CeRhAs (space group Pnma) by OFR2 → local spin moment on Ce 0.00 μB
almandine garnet Fe₃Al₂Si₃O₁₂ by BLYP → local spin moment on Fe 3.46 μB
LuPd3 (space group Pm-3m) by RPBE → a-axis length 4.131 Å; vs expt.: a = 4.029 Å (diffraction)
copper iron disulfide (space group I4̄2d) by LAK → longitudinal sound velocity 5.31 km s⁻¹, transverse sound speed cT 2.63 km s⁻¹, Debye characteristic temperature 327 K; vs expt.: longitudinal speed of sound 4.72 km/s (tetragonal chalcopyrite, ceramic, 300 K, ultrasonic 5 MHz transducer), transverse speed of sound 2.536 km/s (tetragonal chalcopyrite, ceramic, 300 K, ultrasonic 5 MHz transducer), Debye temperature 319 K (tetragonal chalcopyrite, ceramic, 300 K, from elastic constants, derived from ultrasonic sound velocities)
LaPdBi (space group F4̄3m) by BLYP → modulus of elasticity in shear (isotropic) 26.0 GPa, orientation-averaged Young's modulus 68.1 GPa, Poisson's ratio of a randomly oriented polycrystal 0.311, second-order elastic constant C11 99.9 GPa, second-order elastic constant C12 40.1 GPa, second-order elastic constant C13 40.1 GPa; vs expt.: Young's modulus 83 GPa (half-Heusler, polycrystal, spark plasma sintered, PEM)
1T-TiSe2 (space group P-3m1) by revTPSS (remark: the same as without the splitting, since it is a metal in revTPSS) → maximum Gamma-point phonon wavenumber with the LO-TO correction 301 cm⁻¹
monoclinic TaNi₃ by r2SCAN-L → enthalpy of formation -0.3 eV per atom
diphosphorus pentaselenide (space group P2₁/c) by PBE → enthalpy of formation 0.0 eV per atom
orthorhombic perovskite neodymium scandium oxide, single point on the r2SCAN geometry by HSE06 (remark: 4f levels left out) → computed band gap 6.1 eV; vs expt.: NdScO3 (Pnma): band gap 5.52 eV (film, ellipsometry)
rock-salt stannous telluride (space group Fm3̄m) by PET-OMAD, harmonic, on a structure that the potential relaxed and DFT didn't → zone-center transverse-optic mode frequency ωTO 31.5 cm⁻¹; vs expt.: zone-centre TO phonon 3.2 meV (rock salt, 4 K)
BiCu3O2(SeO3)2Cl (space group Pmmn) by PBE → cell volume per atom 16 Å3/atom; vs expt.: volume 14.73 Å³/atom (diffraction)
FeTe₂O₅Br (space group P2₁/c) by HSEsol → a-axis length 13.348 Å, unit cell dimension b 6.558 Å, unit cell dimension c 14.187 Å, beta 108.30 deg
jalpaite (Ag₃CuS₂), single point on the r2SCAN geometry by r2SCANh → computed direct gap Eg^dir 1.01 eV; vs expt.: band gap 1.05 eV (room-temperature tetragonal, powder, 300 K, diffuse reflectance)
green phase BaTm₂CuO₅ by HSEsol (remark: 4f moments left out) → local spin moment on Cu 0.70 μB
YGa₂ (space group P6/mmm) by LAK → cell volume per atom 22 Å3/atom; vs expt.: volume 21.10 Å³/atom (diffraction)
PrScO3 (space group Pnma), on the r2SCAN structure by r2SCANh (remark: 4f levels left out) → computed band gap 5.8 eV; vs expt.: band gap 4.74 eV
hexagonal CrH (space group P63/mmc) by rVV10 → local spin moment on Cr 0.00 μB
dinickel silicide (space group Pnma) by r2SCAN → cell volume per atom 11 Å3/atom; vs expt.: volume 10.92 Å³/atom (diffraction)
CrB-type PrNi by vdW-DF-cx → cell volume per atom 21 Å3/atom; vs expt.: volume 22.06 Å³/atom (diffraction)
BaH2 (space group Pnma) by vdW-DF3-opt2 → a-axis length 6.720 Å, unit cell dimension b 4.115 Å, unit cell dimension c 7.796 Å; vs expt.: a = 6.782, b = 4.16, c = 7.843 Å (orthorhombic cotunnite-type, 298 K, Pnma setting, neutron powder diffraction, on the paper's own axes)
AgAuTe₄ (space group P2/c) by RPBE → K0 17 GPa; vs expt.: bulk modulus 41.1 GPa (low-pressure monoclinic P2/c, single crystal, 300 K, high-pressure XRD)
θ-Fe4Al13 (space group C2/m) by r2SCANh → cell volume per atom 14 Å3/atom
Zr3Al (space group Pm-3m) by vdW-DF-cx → second-order elastic constant C33 156 GPa, second-order elastic constant C44 79.4 GPa, second-order elastic constant C66 79.4 GPa
calcium boride (space group Pm3̄m) by BLYP → K0 144 GPa; vs expt.: bulk modulus 170 GPa (powder, synchrotron XRD in a diamond anvil cell at room temperature)
calcium tantalum gallium silicate (space group P321) by rVV10 → cell volume per atom 13 Å3/atom; vs expt.: volume 12.34 Å³/atom (293 K, diffraction)
holmium(III) phosphate (space group I4₁/amd) by revPBE → K0 125 GPa; vs expt.: bulk modulus 152 GPa (zircon, single crystal, 300 K, high-pressure single-crystal XRD)
Ca₃ZrSi₂O₉ (space group P2₁/c) by HSE06+D3 → optical dielectric constant 3.00
La₄FeSb₂Se₁₀ (space group Pbcm) by PBE → cell volume per atom 26 Å3/atom; vs expt.: volume 25.19 Å³/atom (293 K, diffraction)
KBH4 (space group P42/nmc) by r2SCAN → cell volume per atom 12 Å3/atom; vs expt.: volume 12.01 Å³/atom (diffraction)
Pb7Bi4Se13 (space group C2/m) by r2SCAN+D4 → enthalpy of formation -0.6 eV per atom
antimony selenide iodide (space group Pnma) by BLYP (remark: it relaxed far from the starting structure; the highest polar mode's) → zone-center transverse-optic mode frequency ωTO 213 cm⁻¹
CdI2-type manganous iodide by optB88-vdW → local spin moment on Mn 4.40 μB; vs expt.: ordered moment 4.6 μB (hexagonal, for Mn, neutron diffraction)